First-principles data

Crystal & Space group & System & Theory & Result & experiment \\
\hline
TeO$_{2}$ & I4$_{1}$/a, No. 88 & - & hybrid DFT (HSE06) & calculated least direct gap 3.48 eV & TeO2 (alpha-TeO2 (paratellurite), P41212): smallest direct gap 3.79 eV (powder, diffuse reflectance spectroscopy) \\
CoAlTe & C2/m, No. 12 & - & r2SCAN+rVV10 & volume 22.1 Å³ per atom & - \\
L12 ZrIr$_{3}$ & Pm-3m, No. 221 & - & r2SCAN with the RPA's correction & mean energy of a set of vacancies with the RPA's correction 3.18 eV & - \\
GdScWO$_{6}$ & P321, No. 150 & - & BEEF-vdW, with faces that a learned potential relaxed and DFT didn't & formation energy of a 5 nm particle, from slabs that a learned potential relaxed and DFT didn't -2.888 eV per atom & - \\
BaIrAs$_{3}$ & I4mm, No. 107 & - & DFT (r2SCAN) & calculated band gap 0.00 eV & - \\
Y$_{2}$Al$_{25}$N$_{27}$ & P3m1, No. 156 & - & hybrid DFT (HSE06) & calculated least direct gap 1.31 eV; calculated band gap with spin-orbit coupling 0.81 eV & - \\
ScFeGe2 & Pbam & (100) surface & DFT (r2SCAN) & work function 3.66 eV & - \\
CrCo$_{6}$IrAs$_{24}$ & P-1, No. 2 & - & DFT (r2SCAN) & volume 17.9 Å³ per atom & - \\